Simulation summary

Q: What does HSE06@PBE give for silver aluminate (#33)?
A: The calculated minimum direct band gap is 2.597 eV.

Task: estimate the PBEsol result for HfZrSnGeO8 (I-4) (on the lattice of HfZrTiGeO8).
Answer: calculated minimum direct band gap 3.831 eV

Task: estimate the HSE06@PBE result for Li<sub>2</sub>TaNbO<sub>6</sub> (#148) (at 5 gigapascals).
Answer: calculated minimum direct band gap 4.919 eV

Q: What does PBEsol0 give for LaScO3 (P3m1)?
A: The calculated minimum direct band gap is 5.950 eV.
Experimentally, LaScO3 (Pnma) has a band gap of 6.0 eV (onset of optical conductivity).

Q: What does PBE give for Ag<sub>6</sub>Cr<sub>2</sub>O<sub>8</sub>BrCl (#99)?
A: The calculated minimum direct band gap is 1.252 eV.

Task: estimate the PBE0 result for ScGaO<sub>3</sub> (#161) (at 10 gigapascals).
Answer: calculated minimum direct band gap 6.665 eV

Q: What does r2SCAN give for Cs2NaLaF6 (Fm-3m)?
A: The calculated minimum direct band gap is 7.512 eV.

Task: estimate the PBEsol result for CdZn<sub>3</sub>S<sub>2</sub>Se<sub>2</sub> (#156).
Answer: calculated minimum direct band gap 0.735 eV